Calculated properties

Compound & Space group & System & Theory & Result & experimental value \\
\hline
GaBP$_2$ & P$\bar{4}$m2 & - & DFT-PBEsol & C$_{33}$ 228.1 GPa; C$_{44}$ 100.5 GPa & - \\
cinnabar-type HgSe & - & - & DFT-r2SCAN & C$_{33}$ 39.17 GPa; C$_{44}$ 15.31 GPa; Poisson's ratio ν$_H$ in the Hill approximation 0.229; v$_L$ (polycrystal) 1.910 km s⁻¹; transverse sound velocity v$_t$ of the polycrystalline aggregate 1.132 km s⁻¹; θ$_D$ from elastic constants 123.2 K & HgSe (F-43m): Poisson's ratio 0.361 (isotropic average of measured elastic constants); HgSe (zincblende, F-43m): Debye temperature 151 K (from elastic constants, low-temperature limit) \\
GaAl$_3$O$_6$ & R3 & - & DFT-r2SCAN & C$_{33}$ 465.7 GPa; C$_{44}$ 129.3 GPa; Poisson's ratio ν$_H$ in the Hill approximation 0.256; v$_L$ (polycrystal) 9.766 km s⁻¹; transverse sound velocity v$_t$ of the polycrystalline aggregate 5.593 km s⁻¹; θ$_D$ from elastic constants 897.0 K & - \\
Ge$_3$C & P3m1 & - & GFN1-xTB (tight binding) & C$_{33}$ 195.8 GPa; C$_{44}$ 36.56 GPa & - \\
In$_2$AlAs$_3$ & P3m1 & - & DFT-PBEsol & C$_{33}$ 115.5 GPa; C$_{44}$ 26.39 GPa; Poisson's ratio ν$_H$ in the Hill approximation 0.287; empirically estimated Vickers hardness 4.551 GPa; v$_L$ (polycrystal) 4.468 km s⁻¹; transverse sound velocity v$_t$ of the polycrystalline aggregate 2.442 km s⁻¹ & - \\
MgCdTe$_2$ & I$\bar{4}$2d & - & DFT (LDA) & C$_{33}$ 54.39 GPa; C$_{44}$ 18.12 GPa & - \\
t-Se & - & - & DFT-PBE & C$_{33}$ 70.62 GPa; C$_{44}$ 11.78 GPa; Poisson's ratio ν$_H$ in the Hill approximation 0.224 & C33 74.1 GPa (hexagonal, single crystal, 300 K), C44 14.8 GPa (trigonal, single crystal, 298 K), Poisson's ratio 0.27 (trigonal, isotropic value calculated from elastic data) \\
WZ AlAs & - & on the lattice of GaAs & DFT-r2SCAN & C$_{33}$ 163.6 GPa; C$_{44}$ 35.72 GPa; Poisson's ratio ν$_H$ in the Hill approximation 0.263; v$_L$ (polycrystal) 6.052 km s⁻¹; transverse sound velocity v$_t$ of the polycrystalline aggregate 3.433 km s⁻¹; θ$_D$ from elastic constants 401.1 K & unstrained AlAs (F-43m): longitudinal speed of sound 5.7 km/s (approximate, derived from GaAs/AlAs superlattice line frequencies with elastic model, along growth axis, Raman folded acoustic phonons); unstrained AlAs (cubic, F-43m): Debye temperature 417 K (300 K); unstrained AlAs (zincblende, F-43m): Poisson's ratio 0.3 \\
B$_3$PAsSb & P3m1 & - & DFT (LDA) & C$_{33}$ 337.3 GPa; C$_{44}$ 105.1 GPa; Poisson's ratio ν$_H$ in the Hill approximation 0.169; empirically estimated Vickers hardness 17.68 GPa; v$_L$ (polycrystal) 7.586 km s⁻¹; transverse sound velocity v$_t$ of the polycrystalline aggregate 4.789 km s⁻¹ & - \\
W$_3$NbS$_6$Se$_2$ & P3m1 & - & GFN1-xTB (tight binding) & C$_{33}$ 92.34 GPa; C$_{44}$ 4.68 GPa; Poisson's ratio ν$_H$ in the Hill approximation 0.310 & - \\
WMoTe$_4$ & P$\bar{6}$m2 & - & rev-vdW-DF2 & C$_{33}$ 46.87 GPa; C$_{44}$ 20.87 GPa; Poisson's ratio ν$_H$ in the Hill approximation 0.185 & - \\
ZrO$_2$ & P4$_2$/nmc & - & DFT-r2SCAN & C$_{33}$ 301.0 GPa; C$_{44}$ 27.47 GPa; Poisson's ratio ν$_H$ in the Hill approximation 0.334 & Poisson's ratio 0.31 (tetragonal, TZP ceramic) \\